DFT results

| Compound | Symmetry | Case | measured | Method | Remark | Volume per atom [Å^3/atom] |
|---|---|---|---|---|---|---|
| Ca₃Ga₂O₆ | I4/mmm, tetragonal | -2% axial strain in the [100] direction | - | PET-OMat-S (machine-learned potential) | - | 12.7 |
| CoCuSn₂ | P3̄m1, trigonal | - | - | PET-OMat-S (machine-learned potential) | - | 18.1 |
| In2Ga3AlAs6 | C222 | +3% biaxial strain in the (001) plane | - | DFT-HSE06 | - | 25.3 |
| Mn₃CoGa₄ | P4/mmm, tetragonal | +2% equibiaxial strain in (110) | - | DFT-PBEsol | - | 12.9 |
| Ru₄NiCu₃Al₈ | Amm2, orthorhombic | - | - | PET-OMat-S (machine-learned potential) | - | 13.3 |
| La₂Pt₈NiPd | P6/mmm, hexagonal | -2% equibiaxial strain in (101̄0) | - | DFT-PBEsol | - | 17.4 |
| MnRh₃Al₂ | P4/mmm, tetragonal | - | - | DFT-PBEsol | not the ground state | 13.3 |
| BaZrSnO₅ | C2/c, monoclinic | - | - | DFT-PBEsol | - | 16.0 |
| KPdF6 | R-3m | -1.2% uniaxial strain along [1-100] | - | DFT-PBEsol | - | 14.5 |
| Sc₄P₃S | Cmmm, orthorhombic | - | - | vdW-DF-C09 | - | 18.0 |
| NiAuIn | Imma | - | - | SevenNet-0 (machine-learned potential) | doubtful: it relaxed to a cell whose proportions differ from the given one's by over 8% | 18.4 |
| zinc metagermanate | P2₁/m, monoclinic | - | - | r2SCAN+D3(BJ) | - | 11.9 |
| BaCaMnO₄ | I4mm, tetragonal | +0.5% axial strain in the [001] direction | - | DFT-PBEsol | - | 12.9 |
| CBrN | Pmmn, orthorhombic | - | - | SevenNet-l3i5+D3(BJ) (machine-learned potential) | - | 21.3 |
| BaPbScNbO₆ | R3, rhombohedral | - | - | DFT-PBEsol | - | 13.6 |
| TaMoNiAl | F-43m | - | - | DFT (LDA) | - | 14.1 |
| Y₂MgAl | P4/mmm, tetragonal | - | - | MS1 | - | 25.3 |
| SrNiPtSn₂ | P4/nmm, tetragonal | - | - | DFT-r2SCAN | - | 22.1 |
| Sc₂Rh₄ZnSn | R3̄m, rhombohedral | - | - | PET-OMat-S (machine-learned potential) | - | 16.0 |
| Sr₃LaSe₄ | Cmmm, orthorhombic | - | - | DFT-PBEsol | - | 28.9 |
| TaMo3 | Immm | - | - | PET-OMAD-S (machine-learned potential) | - | 15.8 |
| Ti₂Tl₃ | Fdd2, orthorhombic | - | - | DFT-r2SCAN | - | 21.5 |
| Hg₃SnZnTe₅ | R3m, rhombohedral | - | - | DFT (LDA) | - | 26.3 |
| Ag₂Te₂S | C2/m, monoclinic | -1.5% axial strain in the [010] direction | - | DFT-PBEsol | - | 26.0 |
| Li₂SiSeO₆ | R3, rhombohedral | - | - | PET-OMat-S (machine-learned potential) | - | 9.4 |
| MgY₂HfO₆ | R3, rhombohedral | - | - | DFT-r2SCAN | - | 12.6 |
| La2Zn5Al3 | P-4m2 | - | - | MACE-MPA-0 (machine-learned potential) | - | 20.4 |
| Cr3Si-type Nb₃Pt | - | -1% equibiaxial strain in (110) | unstrained Nb3Pt (Pm-3n): volume = 16.96 Å³/atom (diffraction) | HSE12s | - | 16.9 |
| Ca₃Mg₂Au₂P₄ | P3̄m1, trigonal | - | - | DFT-r2SCAN | - | 21.2 |
| ordered Mg₀.₁₂₅Cd₀.₈₇₅Te | I4̄2m, tetragonal | - | - | PET-OMAD-S (machine-learned potential) | - | 34.1 |
| K₂LiAs | Cmcm, orthorhombic | - | - | PET-MAD-S 1.6 (machine-learned potential) | - | 30.3 |
| ordered CdSe₀.₈Te₀.₂ | R3m, rhombohedral | +1% equibiaxial strain in (112̄0) | - | DFT-r2SCAN | - | 30.4 |